Simulation summary

Within PBE+D3(BJ), a neutral Cl-site vacancy in cadmium chloride (CdCl₂) (R3̄m, No. 166) (cadmium-rich, 48 atoms/cell) is found to have a defect formation enthalpy ΔHf of 1.8 eV. When bulk Bi2Se2Te (alloy, R-3m) is measured, the band gap is 0.25 eV (ARPES at 10-80 K). Within r2SCAN+D3(BJ), a two-dimensional crystal of tetradymite-type Bi₂Se₂Te (3-layer stack) is found to have a computed smallest direct gap of 0.913 eV. Ga₂Al₃NP₄ (Cm, No. 8) was studied in DFT-PBE, where its computed bandgap equals 1.1 eV. Within DFT-PBE, MnFe(110) (P4/mmm, No. 123) (3.4 Å thin film) (remark: doubtful) is found to have a density of states N(E) averaged over approximately EF ± 0.2 eV of 2.086 states/eV per atom. Cu₃Ag (P4/mmm, No. 123) (with -2% equibiaxial strain applied parallel to (001)) was studied in DFT-PBEsol, where its unit-cell parameter a equals 3.632 Å and its c-axis length equals 3.804 Å. Within DFT-r2SCAN, Te substituting for As in Mg₂AsH (P4/mmm, No. 123) (substitution level 1/8) is found to have a density of states N(E) averaged over approximately EF ± 0.4 eV of 0.063 states/eV per atom. When GaP0.75As0.25 (alloy, F-43m) is measured, the band gap is 2.12 eV (300 K, indirect, single-crystal epitaxial film, optical measurement). ordered GaP₀.₇₅As₀.₂₅ (Amm2, No. 38) was studied in DFT-PBEsol, where its computed largest Eg near the Fermi energy equals 1.258 eV and its computed gap between the highest occupied and lowest unoccupied levels equals 1.258 eV. A neutral N vacancy (site 4 of 8) in GeSi2N4 (Pm) (28-atom cell, from the pure elements) was studied in DFT (LDA), where its defect formation enthalpy ΔHf equals 5.8 eV.